1. Pb3HfTi2O9 [#123]: DFT (r2SCAN) calculated smallest direct gap 1.956 eV
2. HfTiO4 [P-4m2]: GW (G0W0@PBE) calculated smallest direct gap 3.961 eV
3. Na3PO4 [I-42m], on the lattice of Na3VO4: DFT (LDA) calculated smallest direct gap 3.705 eV
4. Ga4Al3As7 [#160]: DFT-PBEsol calculated smallest direct gap 0.823 eV
5. ZnSe, biaxial ε∥ = +2.4%, (001) plane: GW (G0W0@PBEsol) calculated smallest direct gap 2.083 eV [lab value: unstrained ZnSe (zincblende, F-43m): band gap = 2.7 eV (298 K)]
6. ordered Ga0.75Al0.25As [#156], ε_[0001] = +3.6%, uniaxial: DFT (LDA) calculated smallest direct gap 0.370 eV [lab value: Ga0.75Al0.25As (alloy, F-43m): band gap = 1.81 eV (film, 300 K, direct, reflectivity)]
7. AlNbAs2Br2, sheet, -0.8% biaxial strain in its plane: HSE06@PBE calculated smallest direct gap 1.347 eV
8. WSTe [#160]: PBE0 calculated smallest direct gap 2.693 eV
9. GaAlSe3 [Cm]: HSE06@PBE calculated smallest direct gap 1.688 eV
10. ordered WS0.75Se1.25 [#156], biaxial ε∥ = +1%, (0001) plane: HSE06@PBE calculated smallest direct gap 1.265 eV
11. ordered Al0.75Ga0.25Sb [#215], at a pressure of 6 GPa: DFT-PBE calculated smallest direct gap 0.753 eV
12. h-BN [P63/mmc], -2.4% uniaxial strain along [0001]: DFT (LDA) calculated smallest direct gap 3.293 eV [lab value: BN (hexagonal (h-BN), P63/mmc): smallest direct gap = 6.4 eV (film, 300 K, photocurrent spectroscopy)]
13. Al3P2As [#156]: DFT (LDA) calculated smallest direct gap 2.376 eV
14. Zn10SSe8Te [Cm]: DFT-PBE calculated smallest direct gap 1.006 eV
15. orthorhombic GeSe, ε_[001] = +1.5%, uniaxial: GW (G0W0@PBE) calculated smallest direct gap 1.186 eV [lab value: unstrained GeSe (orthorhombic layered, Pnma): smallest direct gap = 1.21 eV (300 K, photoreflectance)]
16. CuAu-ordered In0.5Ga0.5Sb [#115]: hybrid DFT (HSE06) calculated smallest direct gap 0.233 eV [lab value: In0.5Ga0.5Sb (alloy, F-43m): band gap = 0.43 eV]